Calculated properties

hexagonal MgNa$_{6}$O$_{4}$ in P6$_{3}$mc by HSE06 → calculated min. direct gap 3.75 eV
double perovskite MoVSr$_{2}$O$_{6}$ by HSE06 → calculated min. direct gap 1.44 eV, density ρ 5.73 g/cm3
Y2MgS4 in Cmc21 by HSE06 → calculated min. direct gap 2.69 eV
tetragonal KClF$_{2}$ in I4/mcm by HSE06 → calculated min. direct gap 5.07 eV
tetragonal SnIF in P4/nmm by HSE06 → calculated min. direct gap 2.22 eV
monoclinic Os$_{2}$SbAsTe$_{2}$ in P2$_{1}$ by HSE06 → calculated min. direct gap 1.72 eV
CsMoF4 in P2/m by r²SCAN → calculated min. direct gap 2.60 eV
monoclinic ScBiS$_{2}$I$_{2}$ in P2$_{1}$/m by HSE06 → calculated min. direct gap 2.87 eV
Pb2GeTe3 in P3m1 by HSE06 → calculated min. direct gap 1.04 eV
monoclinic Mg$_{10}$Si$_{2}$Sb$_{2}$Te$_{3}$ in C2 by PBE → calculated min. direct gap 1.15 eV
LuHfTaO6 in Cm by HSE06 → calculated min. direct gap 5.27 eV
cubic iron diselenide in Pa$\bar{3}$ by HSE06 → calculated min. direct gap 1.58 eV
Rb2TiSb2S6 in P-3 by HSE06 → calculated min. direct gap 1.82 eV
rhombohedral Ni$_{3}$Sr$_{2}$F$_{12}$ in R$\bar{3}$ by r2SCAN+U → calculated min. direct gap 0.84 eV
orthorhombic lithium metasilicate in Cmc2$_{1}$ by r2SCAN+rVV10 → calculated min. direct gap 6.36 eV
rhombohedral Cd$_{2}$Na$_{3}$Cl$_{7}$ in R$\bar{3}$m by vdW-DF3-opt2 → calculated min. direct gap 2.05 eV
rhombohedral gallium(II) sulfide in R3m by HSE06 → calculated min. direct gap 2.85 eV [experimental value: GaS (P63/mmc): smallest direct gap = 2.83 eV (single crystal, 298 K, E0 reflection peak at zone centre, possibly excitonic, same for both polarizations)]
triclinic VAuF$_{7}$ in P1 by r2SCAN+U → calculated min. direct gap 0.53 eV
Rb2BaW2O8 in R-3m by HSE06 → calculated min. direct gap 6.46 eV
hexagonal manganese monochloride in P6$_{3}$/mmc by r2SCAN+U → calculated min. direct gap 0.96 eV
Cs2AgF5 in C2/m by HSE06 → calculated min. direct gap 2.78 eV
orthorhombic iron diarsenide in Pnnm by HSE06 → calculated min. direct gap 1.66 eV
monoclinic Mo$_{2}$KF$_{7}$ in C2 by r2SCAN+U → calculated min. direct gap 4.42 eV
CuCO2F in I-42m by r2SCAN+D4 → calculated min. direct gap 2.51 eV
triclinic ZnLiHB$_{2}$O$_{5}$ in P1 by r²SCAN → calculated min. direct gap 5.01 eV
triclinic In$_{2}$Sc$_{4}$TeO$_{12}$ in P1 by r²SCAN → calculated min. direct gap 3.63 eV
Al3B2P5O20 in C2 by HSE06 → calculated min. direct gap 8.18 eV
tetragonal CuYOSe in P4/mmm by r2SCAN+rVV10 → calculated min. direct gap 1.05 eV [experimental value: CuYOSe (P4/nmm): optical gap = 2.58 eV (polycrystal, bulk)]
triclinic HgBO$_{2}$ in P$\bar{1}$ by HSE06 → calculated min. direct gap 3.36 eV
SCl6 in R3m by rev-vdW-DF2 → calculated min. direct gap 2.02 eV
wurtzite magnesium telluride in P6$_{3}$mc by HSE06 → calculated min. direct gap 3.37 eV [experimental value: band gap = 3.49 eV (β, wurtzite, direct)]
double perovskite NiSr$_{2}$TeO$_{6}$ in C2/m by r²SCAN → calculated min. direct gap 2.27 eV [experimental value: optical gap = 3.97 eV (at room temperature, by diffuse reflectance, on a powder)]